First-principles data

Crystal, Space group, System, Functional, Volume [Å³ per atom], expt.
ordered Hf0.5Ti0.5Si2, #38, under uniaxial strain of -1% in the [001] direction, PET-MAD-S 1.6 (machine-learned potential), 15, -
KSrCO3F, #187, +3% equibiaxial strain in (11-20), GGA-PBEsol, 16, "unstrained KSrCO3F (P-6m2): volume 16.07 Å³/atom (293 K, diffraction)"
hexagonal close-packed Y, -, at p = 4 GPa, PET-MAD-S 1.6 (machine-learned potential), 30, Y (P63/mmc) at ambient pressure: volume 33.18 Å³/atom (diffraction)
CTiO4, #216, -, AM05, 16, -
Hf2Zr2CN3, #187, -, PET-OMat-S (machine-learned potential), 13, -
ordered Sc0.5In0.5N, #12, -, DFT-LDA, 12, -
TiTaAl4, #38, under uniaxial strain of -1% in the [010] direction, PET-MAD-S 1.6 (machine-learned potential), 16, -
cubic Laves phase HfZn2, -, -, SevenNet-l3i5 (machine-learned potential), 17, volume 16.34 Å³/atom (diffraction)
YHfRu2, #123, -, GGA-PBE, 18, -
rutile TaO2, P42/mnm, -, SevenNet-l3i5 (machine-learned potential), 12, TaO2 (I41/a): volume 11.31 Å³/atom (diffraction)
InYO3, #156, -, GGA-PBEsol, 13, InYO3 (P63cm): volume 13.86 Å³/atom (diffraction)
AlB5N6, #8, +1.6% equibiaxial strain in (001), MACE-MPA-0 (machine-learned potential), 7, -
HgS, P63mc, started as P63mc (form 1), Stillinger-Weber (force field), 25, HgS (F-43m): volume 25.05 Å³/atom (diffraction)
TaTiSi2, #65, -, WC, 15, -
LiNi2AlO4, #129, -, PBE+U, 11, -
Y3TlZnP4, #215, under uniaxial strain of -1.6% in the [111] direction, GGA-PBE, 30, -
WMo3S6Te2, Imm2, -1.5% biaxial strain in the (010) plane, rev-vdW-DF2, 20, -
LaYScAlO6, #146, +1.6% equibiaxial strain in (10-10), PET-MAD-S 1.6 (machine-learned potential), 12, -
Sn3S4Se2, #164, P-3m1 atomic arrangement with 33% mixed pairs, PET-MAD-S 1.6+D3(BJ) (machine-learned potential), 24, -
ordered Ta0.6Nb0.4C, #12, +1% equibiaxial strain in (001), GGA-PBEsol, 11, -
KNbH3, #221, -1% equibiaxial strain in (111), PET-OMAD-S (machine-learned potential), 12, -
NbN, #225, -, GGA-PBEsol, 10, volume 10.47 Å³/atom (diffraction)
InB7P8, Pmm2, -, rev-vdW-DF2, 17, -
Sn6Bi3I2Cl, #12, at p = 0.5 GPa, PET-OMat-S (machine-learned potential), 34, -